compound	space group	case	functional	remark	result	lab value
Zr3TiS8	I-42m	-	PBEsol	-	atomic volume 19.9 A^3/atom	-
trigonal B₂AlP₂Sb	#156	-	GW (G0W0@PBE)	-	calculated energy band gap 1.08 eV	-
NbMo3O8	C222	-	SevenNet-l3i5 (machine-learned potential)	-	atomic volume 14.0 A^3/atom	-
spinel magnesium gallate	-	under biaxial strain of +1.5% in the (001) plane	GLLB-SC	-	calculated energy band gap 6.22 eV	-
orthorhombic molybdenum zirconium nitride (MoZr₄N₅)	#71	-	vdW-DF-cx	-	calculated energy band gap 0.00 eV	-
hexagonal beryllium rhenium nitride (BeReN₂)	#194	-	MACE-MPA-0 (machine-learned potential)	-	ΔHf -0.13 eV per atom	-
monoclinic gallium aluminum oxide (GaAlO₃)	#8	-	LDA	doubtful: it includes the strain energy of another functional's geometry	ΔHf -2.73 eV per atom	-
HfTaC2	P4/mmm	-	PBEsol	-	mean density of states in a window of roughly ±0.2 eV centred on EF 0.262 states/eV per atom; mean Fermi velocity ⟨vF⟩ 8.119 10⁵ m/s; modulus of rigidity (Hill average) 225.5 GPa; aggregate Young's modulus Y (VRH) 540.6 GPa; C11 582.1 GPa; C12 193.0 GPa	HfTaC2 (alloy, Fm-3m): Young's modulus 549 GPa (95.7% dense)
orthorhombic lutetium gallium yttrium nitride (LuGaYN₃)	#44	at 3 gigapascals	PET-OMat-S (machine-learned potential)	-	atomic volume 12.6 A^3/atom	-
cubic lead strontium hafnium oxide (PbSrHf₂O₆)	#225	-	PBE0@PBE	-	calculated energy band gap 5.34 eV	-
Ga3PSb2	Imm2	-	PBEsol	-	modulus of rigidity (Hill average) 36.67 GPa; aggregate Young's modulus Y (VRH) 91.52 GPa; isotropic Poisson ratio (VRH) 0.248; estimated Vickers hardness (empirical correlation) 5.537 GPa; longitudinal acoustic velocity (polycrystalline average) 4.557 km/s; polycrystalline shear wave velocity 2.638 km/s	-
orthorhombic RuCoPtNi intermetallic	#47	-	PBE	-	atomic volume 12.9 A^3/atom	-